With r2SCAN meta-GGA, we obtain for monoclinic PbMg<sub>5</sub>S<sub>2</sub>Se<sub>4</sub> [Cm] an energy of formation of -1.32 eV/atom. Calculations on rock-salt manganese(II) oxide(001) [Fm-3m] (slab thickness = 8.9 Å) with DFT (PBE) (remark: not the ground state) yield a density of states within about 0.2 eV of the Fermi level of 0.300 states/eV per atom, a spin polarisation near the Fermi level of 23.74 % and a largest spin moment on one atom of 4.393 μB. Calculations on a neutral Sn interstitial in Sn2S3Se [P3m1] (24-atom cell) with PBE+D3(BJ) yield a largest shift of a host atom of 0.337 Å. Calculations on the (11-20) surface of Zn2STe [R3m] (8.2 Å film) with HSE06@PBE yield a calculated band gap of 2.62 eV. Experiment gives bulk ZnS0.5Te0.5 (alloy) a band gap of 2.36 eV. Calculations on substitutional Se on the S site (next to 2 Hg and 2 Mn) in tetragonal manganese mercury sulfide MnHg<sub>2</sub>S<sub>3</sub> [I-4m2] (1 of 12 replaced) with MACE-MPA-0 (machine-learned potential) yield a substitution energy of 0.10 eV. Calculations on substitutional Bi on the Zn site in trigonal zinc germanium nitride [P3m1] (with 25% bismuth) with r2SCAN meta-GGA yield a lattice constant a of 3.250 Å, a lattice constant c of 5.603 Å, a mean distance from the doped site to its 4 nearest neighbours of 2.280 Å and a change in volume per atom of 10.07 %. Calculations on a (11-20) surface slab of bismuth (around 14 angstroms thick, outermost bismuth swapped out for arsenic) with DFT (PBE) yield a mean distance to the nearest neighbour of 2.739 Å, a height between the outermost atoms of 10.35 Å and a distance from a replaced site to the nearest atom of the rest of the film of 2.822 Å. Calculations on a (110) surface slab of Fe<sub>3</sub>Ni<sub>2</sub> intermetallic (thickness ≈ 8 Å, indexed as {321} in the underlying cubic cell) with DFT-LDA yield a net moment of 1.83 μB/atom. Calculations on a (001)-oriented surface of monoclinic FeCoNi intermetallic [P2/m] (slab thickness = 12.3 Å) with DFT (PBE) yield a density of states within about 0.2 eV of the Fermi level of 0.876 states/eV per atom, a spin polarisation near the Fermi level of -64.34 % and a largest spin moment on one atom of 2.776 μB. Calculations on monoclinic cobalt nickel boride CoNiB<sub>2</sub>(100) [P2<sub>1</sub>/m] (slab thickness = 7.4 Å) with DFT (PBE) yield a density of states within about 0.2 eV of the Fermi level of 0.706 states/eV per atom. With DFT (PBEsol), we obtain for substitutional Br on the S site in hexagonal Y<sub>2</sub>SSe<sub>2</sub> [P-6m2] (-1% biaxial strain in the (0001) plane (indexed on the ordered cell), 1 in 7) a lattice constant a of 4.281 Å, a lattice constant c of 8.933 Å, a mean distance from the doped site to its 3 nearest neighbours of 2.639 Å and a change in volume per atom of -0.221 %. Calculations on AlB2-type YB2 [P6/mmm] with r2SCAN meta-GGA (remark: doubtful: it includes the strain energy of another functional's geometry) yield an energy of formation of -0.64 eV/atom. With DFT-LDA, we obtain for Ti substituting for Hf (site 1 of 3) in Hf3TaNb2N6 [P3m1] (1 in 12) a lattice constant a of 3.007 Å, a lattice constant c of 16.25 Å, a mean distance from the doped site to its 6 nearest neighbours of 2.167 Å and a change in volume per atom of -0.736 %. Calculations on monoclinic ZnCd<sub>2</sub>Hg<sub>3</sub>S<sub>3</sub>Te<sub>3</sub>(010) [Cm] (slab thickness = 6.5 Å) with r²SCAN+rVV10 (remark: doubtful: it includes the strain energy of another functional's geometry) yield a surface energy of 0.37 J/m2. With HSE06 hybrid DFT, we obtain for the (010) surface of SrVN2 [P21/c] (11.0 Å film) a calculated band gap of 0.00 eV. With DFT (PBEsol), we obtain for trigonal ordered Ga<sub>0.5</sub>Al<sub>0.5</sub>P(11-20) [P3m1] (slab thickness = 3.9 Å) (remark: doubtful: it includes the strain energy of another functional's geometry) a surface energy of 0.76 J/m2. With r²SCAN+rVV10, we obtain for HfZrSe2Te2 [P3m1] a density of states within about 0.4 eV of the Fermi level of 0.133 states/eV per atom. Calculations on orthorhombic gallium aluminum arsenide Ga<sub>2</sub>AlAs<sub>3</sub>(010) [Imm2] (slab thickness = 18.1 Å) with DFT (PBEsol) yield an ionization energy of 5.10 eV. Calculations on tetragonal ordered Ga<sub>0.5</sub>Al<sub>0.5</sub>N(110) [P4/mmm] (slab thickness = 16.6 Å) with PBE+D3(BJ) yield an ionization energy of 4.31 eV. With SevenNet-l3i5 (machine-learned potential), we obtain for germanium a shear modulus (Hill average) of 26.77 GPa, a Young's modulus (Hill average) of 69.98 GPa, an elastic constant C11 of 92.75 GPa, an elastic constant C12 of 44.33 GPa, an elastic constant C44 of 28.62 GPa and a Poisson's ratio (Hill average) of 0.307. Measurements on it find a shear modulus of 52 GPa (300 K, sqrt(C44(C11-C12)/2) from single-crystal constants), a Young's modulus of 132 GPa, a C11 of 129.8 GPa (diamond structure, elastic wave velocity), a C12 of 48.3 GPa (single crystal, 298 K), a C44 of 66.66 GPa (single crystal, 298 K) and a Poisson's ratio of 0.207 (isotropic average of measured elastic constants). Calculations on 2H-lead iodide [P-3m1] with PBE+D3(BJ) yield a lattice constant a of 4.559 Å, a lattice constant c of 6.970 Å, a density of 6.101 g/cm³, a mean distance to the nearest neighbour of 3.240 Å and a mean distance from Pb to its 6 nearest neighbours of 3.240 Å. Measurements on it find a = 4.54 Å and a density of 6.211 g/cm³ (CdI2 type, X-ray density). Calculations on tetragonal Hf<sub>4</sub>TiSnSi<sub>2</sub>O<sub>16</sub> [P-4m2] with MACE-MPA-0 (machine-learned potential) yield a bulk modulus of 202 GPa. With DFT (PBE), we obtain for a (110)-oriented surface of cubic AgCuNiSn intermetallic [F-43m] (slab thickness = 8.9 Å) a work function of 4.35 eV. Calculations on orthorhombic zinc bismuth oxide ZnBi<sub>2</sub>O<sub>6</sub> [Pmn2<sub>1</sub>] with MACE-MPA-0 (machine-learned potential) yield a shear modulus (Hill average) of 41.74 GPa, a Young's modulus (Hill average) of 106.6 GPa, a Poisson's ratio (Hill average) of 0.276, a longitudinal speed of sound in a polycrystal of 4.225 km/s, a transverse speed of sound in a polycrystal of 2.348 km/s and an elastic Debye temperature of 322.1 K. With PBEsol0, we obtain for neutral antisite Cr on the Cd sublattice in spinel cadmium chromium sulfide [Fd-3m] (calculated in a cell of 28 atoms) a calculated gap between filled and empty levels of 1.779 eV, a net spin moment of the cell of 28 μB and a largest spin moment on one atom of 3.329 μB. With r2SCAN meta-GGA, we obtain for substitutional Bi on the Si site (site 2 of 3) in trigonal Si<sub>6</sub>GeC<sub>5</sub> [P31m] (with 16.7% bismuth) a lattice constant a of 5.757 Å, a lattice constant c of 5.493 Å, a mean distance from the doped site to its 4 nearest neighbours of 2.423 Å and a change in volume per atom of 11.76 %. Calculations on rhombohedral NaBiSeTe [R3m] with DFT (PBE) yield a lowest optical phonon at the zone centre (negative if imaginary) of 66.55 cm⁻¹. With DFT (PBE), we obtain for tetragonal strontium zirconium tin oxide Sr<sub>2</sub>ZrSnO<sub>6</sub> [I4/m] (remark: without LO-TO splitting) a top optical phonon of 751 cm-1. Calculations on hexagonal tungsten mononitride(10-10) [P6<sub>3</sub>mc] (slab thickness = 5.1 Å) with DFT (PBE) yield a work function of 4.91 eV. Experimentally, WN (phase not stated) has a work function of 5 eV (capacitor top electrode material). With revPBE, we obtain for nickel a calculated band gap of 0.00 eV. Experimentally, it has a band gap of 0 eV (a metal, no gap). Calculations on rhombohedral ordered Li<sub>2</sub>S<sub>0.5</sub>Se<sub>0.5</sub>(11-20) [R-3m] (slab thickness = 10.4 Å) with revTPSS yield a calculated band gap of 3.38 eV. Calculations on cubic iron(111) [Fm-3m] (slab thickness = 9.8 Å) with SCAN (remark: doubtful: it includes the strain energy of another functional's geometry) yield a surface energy of 3.01 J/m2. When Fe (phase not stated) is measured, the mean surface energy is 1.95 J/m² (crystal-vapour).